DFT results

Q: What does Stillinger-Weber (force field) give for Cd5HgSe3Te3 [Cm] (+1% uniaxial strain along [100])?
A: The volume is 30.9 Å³/atom.

Task: estimate the PET-OMat-S (machine-learned potential) result for trigonal CNTaW [P3m1, trigonal].
Answer: bulk modulus 342 GPa

Q: What does PBE give for chalcopyrite CuInS2 [I-42d]?
A: The formation energy is -0.50 eV/atom.
Experiment gives it a formation enthalpy of -221.7 kJ/mol.

Q: What does PET-OMAD-S+D3(BJ) (machine-learned potential) give for SnPtS2Se2 [Pm] (remark: doubtful: it relaxed to a cell whose proportions differ from the given one's by over 8%)?
A: The volume is 19.6 Å³/atom.

Task: estimate the r2SCAN result for monoclinic ordered Si1.5Ge0.5C [Cm, monoclinic] (+1.5% biaxial strain in the (001) plane).
Answer: volume 13.5 Å³/atom

Q: What does PBE+D4 give for tetragonal Br2CuO2Sr2 [I4/mmm, tetragonal] (+2.4% biaxial strain in the (100) plane, other dimensions held)?
A: The density of states within about 0.2 eV of the Fermi level is 0.143 states/eV per atom, the energy relative to the unstrained cell is 7.079 meV/atom and the mean in-plane stress, positive in tension is 2.208 GPa.

Task: estimate the PBEsol result for LiC [Immm] (+3% biaxial strain in the (001) plane) (remark: without LO-TO splitting).
Answer: highest zone-center phonon 1867 cm-1
As measured, unstrained LiC (Immm) has a highest zone-centre phonon of 1872 cm⁻¹ (powder, Raman at room temperature).

Task: estimate the LDA result for tetragonal ordered In0.5Al0.5Sb [P-4m2, tetragonal] (+1.5% shear strain between [001] and [110]).
Answer: computed smallest direct gap 0.539 eV

Task: estimate the PBE result for tetragonal Al4CuRh [P4/mmm, tetragonal] (at 6 GPa).
Answer: density of states within about 0.2 eV of the Fermi level 0.445 states/eV per atom

Q: What does LDA give for orthorhombic ordered Na0.25Rb0.75H [Pmmm, orthorhombic] (remark: doubtful)?
A: The hole mass (harmonic mean over directions) is 0.641 m_e.

Q: What does PBEsol give for orthorhombic Au3CuNi2Sn2 [Amm2, orthorhombic] (-2.4% uniaxial strain along [100])?
A: The lattice constant a is 3.995 Å, the lattice constant b is 5.700 Å, the lattice constant c is 11.44 Å, the density is 12.87 g/cm³, the mean distance to the nearest neighbour is 2.578 Å and the shortest distance from Sn to its first shell of neighbours is 2.575 Å.

Q: What does RPBE give for cubic Al3NNi [Pm-3m, cubic] (remark: without LO-TO splitting)?
A: The highest zone-center phonon is 595 cm-1.

Task: estimate the SevenNet-l3i5 (machine-learned potential) result for tetragonal AgSe2Tl [I-4m2, tetragonal] (remark: doubtful: it relaxed to a cell whose proportions differ from the given one's by over 8%).
Answer: lowest optical phonon at the zone centre (negative if imaginary) 14.38 cm⁻¹

Task: estimate the PBEsol result for orthorhombic HfO2 (hafnium oxide) [Pca21, orthorhombic] (-1.6% uniaxial strain along [010]) (remark: doubtful).
Answer: electron effective mass 1.58 m_e

Q: What does PBEsol give for monoclinic Bi3Pt2Sb [P21, monoclinic]?
A: The volume is 24.6 Å³/atom.

Q: What does LAK give for GaAlBN3 [P3m1] (at 6 GPa)?
A: The hole mass (harmonic mean over directions) is 0.603 m_e.

Task: estimate the LDA result for tetragonal BiO3V [P4mm, tetragonal] (on the lattice of BiNiO3).
Answer: density of states within about 0.2 eV of the Fermi level 0.717 states/eV per atom, spin polarisation near the Fermi level 85.39 % and largest spin moment on one atom 1.762 μB

Q: What does SevenNet-l3i5 (machine-learned potential) give for tetragonal AlGaIn2N4 [P-4m2, tetragonal]?
A: The lowest optical phonon at the zone centre (negative if imaginary) is 96.74 cm⁻¹.

Task: estimate the PET-OMat-S (machine-learned potential) result for monoclinic O8P2Pb3 [C2, monoclinic].
Answer: shear modulus (Hill average) 16.21 GPa, Young's modulus (Hill average) 38.30 GPa, Poisson's ratio (Hill average) 0.181, longitudinal speed of sound in a polycrystal 2.482 km/s, transverse speed of sound in a polycrystal 1.549 km/s and elastic Debye temperature 204.5 K

Task: estimate the vdW-DF-cx result for tetragonal AsRbSe2Sr3 [P4/mmm, tetragonal].
Answer: bulk modulus 34 GPa

Q: What does LDA give for cubic HgO (mercuric oxide) [F-43m, cubic] (remark: doubtful: it includes the strain energy of another functional's geometry)?
A: The formation energy is -0.38 eV/atom.
In experiments on HgO (yellow, Pnma), the formation enthalpy is -90.46 kJ/mol, or -0.4688 eV/atom (298 K).

Task: estimate the PET-OMat-S (machine-learned potential) result for cubic WO3 (tungsten trioxide) [Pm-3m, cubic] (+1.5% biaxial strain in the (001) plane).
Answer: energy relative to the unstrained cell 11.97 meV/atom and mean in-plane stress, positive in tension 8.716 GPa

Task: estimate the r2SCAN result for orthorhombic GeNbSi3W [Amm2, orthorhombic].
Answer: volume 14.4 Å³/atom

Task: estimate the LDA result for orthorhombic BaO6PbZr2 [Pmm2, orthorhombic] (-3% biaxial strain in the (001) plane, other dimensions held).
Answer: computed band gap 3.59 eV